Computed values

[PBEsol+DMFT] HfMoSnS6 (space group Cm): largest lasting moment of a d shell in the paramagnet = 0.516 μB, largest instantaneous moment of a d shell = 1.881 μB, mass enhancement of the quasiparticles = 1.281
[PET-OMat-S (machine-learned potential)] CsRb2TcO4 (space group I-4, #82): volume = 23.8 Å³/atom
[r2SCAN meta-GGA] Ru4Cu3Al3 (space group Cm), +1.6% biaxial strain in the (001) plane, other dimensions held: density of states within about 0.2 eV of the Fermi level = 0.868 states/eV per atom, energy relative to the unstrained cell = 7.813 meV/atom, mean in-plane stress, positive in tension = 5.962 GPa
[PET-OMat-S (machine-learned potential)] rock-salt GaTe (space group Fm-3m, #225), -0.5% uniaxial strain along [110]: energy relative to the unstrained cell = 0.081 meV/atom, uniaxial stress, positive in tension = -0.189 GPa
[DFT (PBEsol)] C40 CrSi2 (space group P6222), -0.5% uniaxial strain along [0001]: volume = 11.6 Å³/atom; vs experiment: unstrained CrSi2 (P6422): volume 12.02 Å³/atom (diffraction)
[r2SCAN+D3(BJ)] Pt5Se6Te4 (space group P-3m1, #164), -0.75% uniaxial strain along [1-100]: volume = 22.2 Å³/atom
[r2SCAN+D3(BJ)] Al2Se3S2 (space group Cm, #8): formation energy = -0.68 eV/atom
[GW (G0W0 from PBE)] ZrPtS4 (space group P2/m), +2% biaxial strain in the (100) plane: theoretical smallest direct gap = 1.659 eV
[PET-OMat-S (machine-learned potential)] La6P3As2Bi (space group C2/m, #12): shear modulus (Hill average) = 34.88 GPa, Young's modulus (Hill average) = 88.01 GPa, Poisson's ratio (Hill average) = 0.262, longitudinal speed of sound in a polycrystal = 4.253 km/s, transverse speed of sound in a polycrystal = 2.417 km/s, elastic Debye temperature = 258.1 K
[HSE12s] BeNi2Si (space group P4/mmm, #123): volume = 9.7 Å³/atom
[MACE-MPA-0 (machine-learned potential)] Y6ScGaN8 (space group P2/m, #10): formation energy = -1.48 eV/atom
[DFT (PBEsol)] In2Al3AsBi4 (space group R3m, #160) (remark: without LO-TO splitting): highest zone-center phonon frequency = 334 cm-1
[HSE06 hybrid DFT] HgMg3S3Te (space group R3m, #160): theoretical smallest direct gap = 0.943 eV
[DFT (PBEsol)] BaTiTe3 (space group P3m1, #156): density = 5.828 g/cm³, mean distance to the nearest neighbour = 2.930 Å, lattice constant a = 4.847 Å, lattice constant c = 7.954 Å, mean distance from the Te site to its first shell of neighbours = 3.113 Å
[DFT (PBEsol)] BaSr2MgTe4 (space group P2/m): volume = 35.3 Å³/atom
[DFT (PBEsol)] HfMoCN (space group P3m1): formation energy = -0.53 eV/atom
[DFT (PBEsol)] CaMg2As2O8 (space group R-3, #148): formation energy = -2.06 eV/atom
[DFT (PBEsol)] BaCaPb (space group Pnma, #62), -0.5% biaxial strain in the (100) plane: theoretical smallest direct gap = 0.193 eV
[N12] MnMoAs2 (space group Pmn21), spins up-down-up-down: largest spin moment on one atom = 2.184 μB, energy relative to the parallel start = 140.2 meV per Mn atom
[TM] ZrNi2Si2 (space group I4/mmm, #139), +1% biaxial strain in the (001) plane: volume = 13.5 Å³/atom; vs experiment: unstrained ZrNi2Si2 (I4/mmm): volume 13.61 Å³/atom (diffraction)
[r2SCAN meta-GGA] In4AlPAs4 (space group Cm), +1% biaxial strain in the (001) plane: volume = 26.9 Å³/atom
[DFT (PBEsol)] PdFe2Te4 (space group C2/m), spins parallel: largest spin moment on one atom = 1.102 μB, density of states within about 0.4 eV of the Fermi level = 0.827 states/eV per atom, spin polarisation near the Fermi level = -25.69 %
[PET-OMAD-S (machine-learned potential)] NaGaW2O8 (space group P-3m1, #164): bulk modulus = 52 GPa
[HSE06 hybrid DFT] Ag2YGaGeO6 (space group C2), at 1.5 GPa: volume = 14.0 Å³/atom